According to LDA, Hf₂CN (No. 166) has an electronic density of states near the Fermi level (within about 0.2 eV) of 0.232 states/eV per atom and a mean magnitude of the group velocity on the Fermi surface of 8.846 10⁵ m/s.

At the LDA level, K₅AgTe₃ (No. 189) (remark: doubtful: it includes the strain energy of another functional's geometry) shows a formation enthalpy of -0.81 eV per atom.

According to WC, AuZn₃ (No. 187) (on the lattice of AuCu3) has a calculated VBM–CBM gap of 0.00 eV. When unstrained AuZn3 (primitive cubic, Pm-3n) is measured, the band gap is 0 eV (a metal, no gap).

According to SevenNet-l3i5 (machine-learned potential), CaPd2As2 (I4/mmm) (+3% biaxial strain in the (001) plane) (remark: without LO-TO splitting) has a highest Γ-point phonon frequency of 236 cm^-1.

According to PBE, NbMo₄ (No. 139) has an atomic volume of 16.6 Å³/atom.

According to r2SCAN, Ga₃As₂Sb (No. 119) (on the lattice of Al3As2Sb) has a bulk modulus B0 of 62 GPa.

According to PBEsol, KSrCO3F (P-6m2) (+3% biaxial strain in the (11-20) plane) has a calculated direct gap Eg,dir of 4.057 eV. In experiments on unstrained KSrCO3F (P-6m2), the optical gap is 6.36 eV (single crystal, UV transmission cut-off wavelength).

At the r2SCAN level, NaBiTe₂ (No. 141) (+6.75% shear strain between [110] and [001]) (remark: doubtful: the cells may differ in a second way, such as a distortion that only some of them made, so their differences needn't come from the stated change) shows an average nearest-neighbor distance of 3.009 Å, a d_min(Na–first shell) of 3.149 Å and a longest center-to-vertex distance in the Na coordination polyhedron of 3.381 Å.

At the SCAN level, W6Cr7 (R-3m) (+1.5% biaxial strain in the (0001) plane, other dimensions held) (remark: doubtful: the average over energy may be far from the value at the Fermi level itself, and can even change the other way) shows an electronic density of states near the Fermi level (within about 0.4 eV) of 1.000 states/eV per atom.

According to PBE, ordered Sn₀.₅Si₀.₅O₂ (No. 5) (-1% biaxial strain in the (001) plane) has a ΔE vs. the undeformed cell of 0.870 meV atom⁻¹ and a mean biaxial stress (tension positive) of -0.484 GPa.

At the MACE-MPA-0 (machine-learned potential) level, B2 RuGa (Pm-3m) shows an atomic volume of 14.0 Å³/atom. When RuGa (Pm-3m) is measured, the volume is 13.64 Å³/atom (diffraction).

According to PBE, rock-salt InN has an atomic volume of 13.1 Å³/atom. In the lab, InN (P63mc) shows a volume of 15.39 Å³/atom (diffraction).

At the PBE+U level, NaNiV₂O₇ (No. 13) shows an atomic volume of 12.0 Å³/atom.

At the PBEsol level, CaYPS (No. 123) (-2.4% biaxial strain in the (100) plane) shows a calculated VBM–CBM gap of 0.00 eV.

At the MACE-MPA-0 (machine-learned potential) level, Hf₂ZrGeO₈ (No. 10) (-1.5% biaxial strain in the (001) plane) shows a ΔE vs. the undeformed cell of 4.584 meV atom⁻¹ and a mean biaxial stress (tension positive) of -4.034 GPa.

At the PBEsol level, CsW₃O₉ (No. 191) (+0.5% uniaxial strain along [0001]) shows an average strain perpendicular to the loading direction of -0.040 %.

According to PBE, Fe₃Co₃Cd₂C₂ (No. 99) has an electronic density of states near the Fermi level (within about 0.2 eV) of 0.852 states/eV per atom, a spin polarisation near the Fermi level of -55.10 % and a maximum site-projected spin moment of 1.541 μ_B.

At the PBEsol level, RuCoPtAg (No. 47) shows an atomic volume of 14.0 Å³/atom.

At the LDA level, Cd₅ZnTe₆ (No. 156) (+0.75% biaxial strain in the (11-20) plane) shows an atomic volume of 32.4 Å³/atom.

At the PBE+D3(BJ) level, rock-salt SnSb (No. 225) shows an atomic volume of 28.2 Å³/atom. Measurements on SnSb (Fm-3m) find a volume of 28.79 Å³/atom (diffraction).

At the PBE level, MoCoAl4 (R-3m) shows a theoretical density of 4.402 g/cc, an average nearest-neighbor distance of 2.453 Å, an a of 3.887 Å, a unit-cell edge length c of 22.72 Å and an avg. NN distance at the Mo site (6 neighbors) of 2.631 Å.

According to SCAN, an ultrathin sheet of ordered In₀.₅Ga₀.₅Se (+4% biaxial strain in its plane) (remark: doubtful: the cell isn't fully relaxed) has an E_vac − E_CBM of 4.89 eV.

According to rev-vdW-DF2, CrVAs2Cl2 (P-6m2) (+1% uniaxial strain along [11-20]) (remark: doubtful) has a magnetization M of 0.07 μB per atom.

According to optB88-vdW, TaPt₂Te₆ (No. 12) has an electronic density of states near the Fermi level (within about 0.2 eV) of 0.533 states/eV per atom.

According to MACE-MPA-0 (machine-learned potential), MgCdZn2S4 (Cm) has a bulk modulus B0 of 61 GPa.

At the vdW-DF-cx level, an ultrathin sheet of InSbSeTe₂ (remark: doubtful) shows a VBM depth below vacuum of 5.61 eV.

According to PBEsol, InGaAlAs3 (Imm2) has a formation enthalpy of -0.30 eV per atom.

According to PBEsol, ordered Zr₀.₅Ti₀.₅Si (No. 11) (+3% biaxial strain in the (100) plane) has a longest center-to-vertex distance in the Zr coordination polyhedron of 2.856 Å and a (100) out-of-plane strain of -1.546 %.

At the HSE06@PBE level, In₃Al₄P₅As₂ (No. 8) (+3.6% shear strain between [001] and [010]) shows a calculated direct gap Eg,dir of 1.811 eV.

At the r2SCAN+rVV10 level, PbGe₃ (No. 115) shows an electronic density of states near the Fermi level (within about 0.2 eV) of 0.108 states/eV per atom.

At the PBEsol level, NbWSe₄ (No. 65) shows a lowest zone-centre optic mode frequency (negative when imaginary) of -34.45 cm^-1.

According to PBEsol, Bi₄P₂Te₅Se (No. 156) (+2% biaxial strain in the (10-10) plane) has a ΔE vs. the undeformed cell of 5.358 meV atom⁻¹ and a mean biaxial stress (tension positive) of 1.403 GPa.